In2Ba5O2(010) surface (space group C2/m); RPBE (remark: relaxed again to a volume 10% larger than its try's); E_ads(N) from RPBE: 0.14 eV
Zr4YN4 (space group I4/m); r2SCAN+rVV10; B0: 203 GPa
Li3Nb6O11 (space group P-3m1); r2SCAN; formation energy per atom: -2.51 eV per atom
Al12Li(321) surface (space group I4/mmm); r2SCAN; γ_surf: 0.85 J/m²
Bi3Cu4InW8O32 (space group P-1), (1-10) surface; r2SCAN (remark: may be polar); γ_surf: 0.61 J/m²
GaIr2Ca2(001) surface (space group Immm); r2SCAN; γ_surf: 0.91 J/m²
L12 HfAl3 (space group Pm-3m), interstitial Se; r2SCAN; relaxation volume Ω_rel of an interstitial selenium atom: 24.4 Å3; change in total cell magnetisation on addition of one selenium atom: 0.00 μ_B
MoHfO4 (space group Cmmm); r2SCAN; magnetization M: 0.33 Bohr magnetons per atom
DyNd6Se8(100) surface (space group Fm-3m); r2SCAN; r2SCAN-calculated energy of nondissociative adsorption of H2: -0.12 eV
V5S8 (pentavanadium octasulfide) (space group C2/m); r2SCAN+rVV10; B0: 75 GPa
Zr5CSb3 (space group P63/mcm), (21-30) surface; r2SCAN; vacuum work function: 4.12 eV
Nd2CoRuSi2 (space group P-4m2); r2SCAN; mass density: 7.11 g/cc; energy above the convex hull of competing phases: 4 meV/atom; DOS at EF: 0.45 per eV per atom
Ti8MgCa7Te8O48 (space group P312); r2SCANh; computed energy gap: 4.02 eV
Zn7MgCu16Si8S32 (space group Cm); r2SCANh; computed energy gap: 2.56 eV
wurtzite AlN (space group P63mc); derived from HSE06, and from the study of doping limits (r2SCAN, against HSE06's band edges); width of the Fermi-level window between the doping limits: 5.60 eV
CaGeF6 (space group R-3); r2SCAN+rVV10; magnetization M: 0.00 Bohr magnetons per atom
TaTiN (space group P3m1); r2SCAN; G: 134 GPa; elastic modulus (E): 341 GPa
NdPd2Ge (space group Pnma), (201) surface; r2SCAN (remark: on (201), next to Pd); r²SCAN barrier height ΔE‡ for dissociating adsorbed H2S: 0.02 eV; r²SCAN co-adsorption energy of adjacent H2S fragments: -1.50 eV
BiDyBa2O6 (space group C2/m); r2SCAN; formation energy per atom: -2.68 eV per atom
BiAgCa (space group P63mc); r2SCAN; G: 26 GPa; elastic modulus (E): 67 GPa
α-gallium sesquioxide (space group R-3c); r2SCAN+rVV10; G: 106 GPa; elastic modulus (E): 277 GPa; vs measured: Ga2O3 (R-3c): Young's modulus 283.4 GPa (film, (0001) face, nanoindentation); Ga2O3 (β, C2/m): shear modulus 88 GPa (Voigt average from measured single-crystal stiffnesses)
Zn15CaSi8O32 (space group P1); r2SCANh; formation energy per atom: -2.34 eV per atom
ZnTa2O6 (zinc tantalate) (space group Pbcn), As_i; r2SCAN, against HSE06's band edges; donor ionization energy: 1.08 eV; acceptor level above the VBM: 3.57 eV; ionisation energy of the defect's deepest level with respect to the closer band edge: 2.06 eV
zircon-type terbium orthoarsenate; HSE06 (remark: 4f levels left out); computed Eg^dir: 6.13 eV; computed band gap with SOC: 6.13 eV